{"compound": "C40 niobium disilicide", "method": "MACE-MPA-0 (machine-learned potential)", "mean atomic volume [Å³/atom]": 14.7, "experiment": "volume = 14.60 Å³/atom (diffraction)"}
{"compound": "Cu₄Ni", "space_group": "R3̄m", "system": "[11̄00]–[0001] shear strain: +1.2%", "method": "MACE-MPA-0 (machine-learned potential)", "strain-induced change in total energy [meV per atom]": 0.234, "σ_shear [GPa]": 0.528}
{"compound": "AgCl₂Na", "space_group": "P4/mmm", "system": "ε_biax = +2.4% in the (110) plane", "method": "SevenNet-l3i5 (machine-learned potential)", "mean atomic volume [Å³/atom]": 23.0}
{"compound": "Br₂F₂Sn", "space_group": "Cmmm", "method": "optB86b-vdW", "remark": "doubtful", "hole eff. mass (directional harmonic avg.) [m_e]": 3.404}
{"compound": "alumotantite (aluminum tantalate)", "method": "MACE-MPA-0 (machine-learned potential)", "mean atomic volume [Å³/atom]": 10.3, "experiment": "volume = 10.06 Å³/atom (diffraction)"}
{"compound": "MoW₂", "space_group": "Fmmm", "method": "rVV10", "DOS near EF (about ±0.2 eV) [states/eV per atom]": 0.485, "average Fermi velocity [10⁵ m/s]": 7.746}
{"compound": "Al₃N₈Sc₃Y₂", "space_group": "Cm", "system": "ε_biax = -1.6% in the (010) plane", "method": "DFT-r2SCAN", "a-axis lattice constant [Å]": 9.776, "b-axis length [Å]": 4.584, "cell parameter along the c axis [Å]": 9.204, "mass density [g/cm³]": 4.672, "nearest-neighbor distance averaged over all atoms [Å]": 2.046, "shortest bond length from N to its first coordination sphere [Å]": 1.904}
{"compound": "SSe₄Sn₄Te₃", "space_group": "Pm", "method": "HSEsol", "calculated band gap [eV]": 0.00}